mBEEF gives paraelectric lithium metaniobate an electron band mass of 0.64 m₀.
PBEsol gives Fe2Co4AlSi (space group P4/nmm) an electronic DOS in a window of about ±0.4 eV centered on the Fermi energy of 0.852 states/eV per atom, a degree of spin polarisation around EF of -54.90 % and a max. atomic spin moment ms of 2.737 μ_B.
PBEsol predicts that Si1 Te3 (space group No. 123) (remark: without LO-TO splitting) has a maximum zone-center phonon frequency (no LO-TO splitting) of 173 cm-1.
rev-vdW-DF2 gives Hf1 Se6 Ta1 Zr1 (space group No. 156) (+0.5% biaxial strain parallel to (0001)) an atomic volume of 24 A^3/atom.
r2SCANh gives Cs1 O3 Rb1 Sn2 (space group No. 166) (+3.6% shear, axes [11̄00] and [0001]) a calculated E_gap of 1.9 eV.
Experimentally, I (Cmce) has a volume of 41.15 Å³/atom (100 K, diffraction). r2SCAN+rVV10 gives elemental iodine (space group No. 139) an atomic volume of 38 A^3/atom.
WC predicts that Al5 Au1 Mo1 Nb1 (space group No. 25) has a ΔHf of -0.4 eV per atom.
HSE06 predicts that Cd2 Pb2 S5 Sn1 (space group No. 107) has an a-axis length of 4.098 Å, a lattice parameter c of 28.80 Å, a density of 6.305 g/cm³, a mean nearest-neighbour distance of 2.666 Å, a shortest bond length from Sn to its first coordination sphere of 2.617 Å and a maximum first-shell bond length around tin of 3.561 Å.
HSE06 gives Co1 F6 Mn1 (space group No. 148) an electron band mass of 3.82 m₀.
PBEsol gives Al3 Ga1 Se8 Sr2 (space group No. 6) a direction-averaged hole mass mh (harmonic mean) of 0.660 m₀.
PET-OMAD-S (machine-learned potential) predicts that Li1 Lu1 Sn2 (space group No. 129) has an atomic volume of 22 A^3/atom.
r2SCAN gives Co1 Na2 Se4 Sn1 (space group No. 82) a max. atomic spin moment ms of 2.338 μ_B.
r2SCAN50 gives Ba2 Pb1 S3 (space group No. 164) a calculated E_gap of 5.0 eV.
PET-OMat-S (machine-learned potential) gives Ag1 Ga1 Mg2 Se1 Te3 (space group No. 9) a polycrystalline transverse sound velocity of 1.770 km s⁻¹ and a Debye characteristic temperature from elastic data of 187.5 K.
PBEsol predicts that Cr7 Nb6 (space group No. 166) has an atomic volume of 14 A^3/atom.
LDA (VWN) predicts that C1 Ge1 Si2 (space group No. 12) (remark: doubtful: a label or description may not fit the structure that was computed) has an electronic DOS in a window of about ±0.2 eV centered on the Fermi energy of 0.269 states/eV per atom.
mBEEF gives cadmium tin nitride (space group No. 141) an electronic DOS in a window of about ±0.2 eV centered on the Fermi energy of 0.054 states/eV per atom.
HSE06+D3(BJ) predicts that Ge2 S2 Se1 Te1 (space group No. 6) (+1% biaxial strain parallel to (100)) has an electronic DOS in a window of about ±0.2 eV centered on the Fermi energy of 0.202 states/eV per atom.
r2SCAN predicts that InAl3Sb4 (space group Fmmm) has an atomic volume of 25 A^3/atom.
r2SCAN+SOC gives Ag1 Mo4 (space group No. 87) an electronic DOS in a window of about ±0.2 eV centered on the Fermi energy of 0.898 states/eV per atom.
r2SCAN predicts that As2 Cr3 O8 (space group No. 2) (remark: not the ground state) has a ΔHf of -1.6 eV per atom.
LDA predicts that silicon(IV) fluoride (space group No. 15) (remark: doubtful) has a direction-averaged hole mass mh (harmonic mean) of 5.138 m₀.
r2SCAN+rVV10 gives Ti3C2Si (space group P63/mmc) (at 6 GPa) an electronic DOS in a window of about ±0.4 eV centered on the Fermi energy of 0.291 states/eV per atom.
HSE06 predicts that PtCo2Ni9 (space group P4/mmm) (at 4 GPa) (remark: doubtful: the cell isn't fully relaxed) has a calculated E_gap of 0.0 eV.